Calculated properties

bcc Nb
functional: GGA-PBE
atomic volume: 18.3 Å³ per atom
measured: volume = 17.98 Å³/atom (diffraction)

Li6PtPb2 (P-62m)
functional: GGA-PBEsol
atomic volume: 18.0 Å³ per atom

NbMoIr6 (P-6m2)
functional: r²SCAN
atomic volume: 14.7 Å³ per atom

ordered Hg0.25Zn0.75Se0.5Te0.5 (Pm)
functional: r²SCAN
atomic volume: 27.0 Å³ per atom

monoclinic MnSb2S4
functional: r2SCAN+rVV10
atomic volume: 23.5 Å³ per atom
measured: MnSb2S4 (Pnma): volume = 22.45 Å³/atom (diffraction)

RbCdF3 (Pm-3m), -1.5% biaxial strain in the (110) plane
functional: WC
atomic volume: 16.9 Å³ per atom

fcc Cu
functional: r²SCAN
atomic volume: 11.5 Å³ per atom
measured: volume = 11.60 Å³/atom (diffraction)

AuSn4 (Ccce)
functional: PET-OMAD-S (machine-learned potential)
atomic volume: 24.8 Å³ per atom
measured: AuSn4 (Aea2): volume = 24.84 Å³/atom (diffraction)